Calculated properties

crystal & space group & system & theory & remark & result & observed \\
\hline
(10-11) trigonal Sc3HfOs8 surface & No. 156 & - & r2SCAN meta-GGA & - & surface energy 2.75 J/m² & - \\
hexagonal LiBeSb & No. 186 & - & r2SCAN meta-GGA & - & density 4.50 g/cm³; energy above competing phases 15 meV/atom; cohesive energy 2.97 eV/atom & - \\
tetragonal ordered In0.5Al0.5Sb & No. 122 & interstitial H (H(i)) & r2SCAN+rVV10, against HSE06's band edges & - & defect's donor level, below the conduction-band bottom 0.80 eV; defect's acceptor level, above the valence-band top 0.53 eV; defect's deepest level, from the nearer band edge 0.53 eV; formation energy of interstitial H⁺ at the valence-band top 1.39 eV & - \\
rhombohedral Tl3Sc5O12 & No. 146 & temperature: 1600 & PET-MAD, by classical dynamics at 300 K & - & linear thermal expansion at 300 K in dynamics under a universal potential 10.3 10⁻⁶/K & - \\
monoclinic GdBi18Sb5Se36 & No. 6 & - & r2SCAN+rVV10 & the magnetic order is undecided & largest atomic moment 7.02 μB; magnetisation 0.05 T; lead of parallel spins over the best other order 0.0 meV per magnetic atom & - \\
monoclinic bismuth dioxide & No. 14 & - & r2SCAN meta-GGA & - & volume 14.8 Å³ per atom & BiO2 (P21/m): volume = 23.80 Å³/atom (298 K, diffraction) \\
hexagonal barium selenide & No. 194 & substitutional K impurity at the Ba site (KBa) & r2SCAN, against HSE06's band edges & - & defect's acceptor level, above the valence-band top 0.31 eV; defect's deepest level, from the nearer band edge 0.31 eV; peak energy of the acceptor's emission 2.26 eV; defect's classical barrier to capture 2.77 eV & - \\
hexagonal In2V3Cl8 & No. 186 & - & r2SCAN+rVV10 & - & density 3.25 g/cm³; energy above competing phases 50 meV/atom; cohesive energy 3.84 eV/atom & - \\
trigonal Sr2Ca3V3O13 & No. 147 & - & a learned potential, on a structure that the potential relaxed and DFT didn't & - & volume by a learned potential, on a structure that it relaxed and DFT didn't 13.93 Å³ per atom; formation energy by a learned potential, on a structure that it relaxed and DFT didn't -2.998 eV per atom; energy above rivals by a learned potential, on a structure that it relaxed and DFT didn't -6 meV per atom & - \\
rhombohedral MgIn10Se10S6 & No. 160 & - & r2SCAN meta-GGA & - & formation energy -0.77 eV per atom & - \\
cubic ThHf7C8 & No. 225 & - & DFT-LDA & - & volume 12.8 Å³ per atom & - \\
(10-13) hexagonal Mg2SnTe3 surface & No. 194 & - & r2SCAN+rVV10 & - & surface energy 0.46 J/m² & - \\
trigonal Mg63Zn8GeN48 & No. 143 & - & r2SCAN meta-GGA & - & formation energy -0.77 eV per atom & - \\
hexagonal Ca3Pd2C12 & No. 191 & - & r2SCAN meta-GGA & - & shear modulus 79 GPa; Young's modulus 198 GPa & - \\
trigonal InSbSe & No. 156 & - & r2SCAN+rVV10 & - & density 5.55 g/cm³; energy above competing phases 27 meV/atom; cohesive energy 3.12 eV/atom & - \\
tetragonal YZr2N3 & No. 139 & - & r2SCAN meta-GGA & - & volume 12.8 Å³ per atom & - \\
tetragonal Fe4BeAs2 & No. 140 & - & r2SCAN meta-GGA & - & mean surface energy of the equilibrium shape 0.92 J/m²; share of the equilibrium shape on its main form of face 69 %; flatness of the equilibrium shape 1; elongation of the equilibrium shape 1.72; sphericity of the equilibrium shape 0.84; formation energy of a 5 nm particle 0.013 eV per atom & - \\
monoclinic K7AgSi4O12 & No. 6 & - & r2SCAN meta-GGA & - & shear modulus 22 GPa; Young's modulus 59 GPa & - \\
tetragonal ordered TiGa0.5Al0.5 & No. 123 & - & r2SCAN meta-GGA & - & shear modulus 80 GPa; Young's modulus 198 GPa & - \\
(110) monoclinic ScMoGaGe3 surface & No. 5 & - & r2SCAN meta-GGA & - & surface energy 1.12 J/m² & - \\
(109) tetragonal Zr6Pd2Au surface & No. 139 & - & r2SCAN meta-GGA & - & surface energy 1.59 J/m² & - \\
triclinic LaBN2 & No. 2 & - & r2SCAN meta-GGA & - & net magnetic moment 0.00 μB per atom & - \\
monoclinic Hf2Ti4AuC4Cl3 & No. 12 & - & GGA-PBEsol & - & formation energy -1.14 eV per atom & - \\
Sb4Te3Se3 & Cm & (40-1) surface & r2SCAN+rVV10 & - & surface energy 0.31 J/m² & - \\
rhombohedral CeTbSe3 & No. 161 & neutral Tb vacancy (VTb), Tb-rich regime & r2SCAN meta-GGA & - & formation energy 5.55 eV & - \\
GdHf3Ti8O23F & P1 & - & r2SCAN meta-GGA & - & formation energy -3.50 eV per atom & - \\
hexagonal Ca2Y2O5 & No. 186 & - & r2SCAN+rVV10 & - & net magnetic moment 0.00 μB per atom & - \\
CsGdZnSe3 & Cmcm & - & r2SCAN+rVV10 & - & density 5.46 g/cm³; energy above competing phases -24 meV/atom; cohesive energy 4.12 eV/atom & density = 5.439 g/cm³ (orthorhombic, 153 K, X-ray density) \\
rhombohedral KSc2Hf5N8 & No. 166 & - & r2SCAN meta-GGA & - & share of the equilibrium shape on its main form of face 59 %; elongation of the equilibrium shape 1; sphericity of the equilibrium shape 0.71 & - \\
monoclinic Ru2GaAs & No. 4 & - & RPBE & +1.59 eV and +2.05 eV on other faces & adsorption energy of C by RPBE 2.64 eV & - \\
La5Si4 & Pnma & - & r2SCAN meta-GGA & the magnetic order is undecided & net magnetic moment 0.10 μB per atom & - \\
tetragonal Ti6C5O & No. 123 & - & r2SCAN meta-GGA & - & shear modulus 196 GPa; Young's modulus 469 GPa & - \\